Within PBEsol+DMFT, Mn2FePtPd2 (P4mm) (on the lattice of Mn2FePtNi2) is found to have a largest lasting moment of a d shell in the paramagnet of 3.628 μB and a largest instantaneous moment of a d shell of 3.762 μB.

monoclinic Cu6Ag6RuCo3 (#6) (-0.5% strain applied along the [100] axis) was studied in DFT-PBEsol, where its volume equals 13.4 Å³ per atom.

CuZrF6 (P2/c) was studied in DFT-HSE06, where its largest spin moment on one atom equals 0.875 μB.

Within AM05, hexagonal iron telluride (FeTe) (#194) is found to have a volume of 17.1 Å³ per atom. In the lab, it shows a volume of 17.67 Å³/atom (diffraction).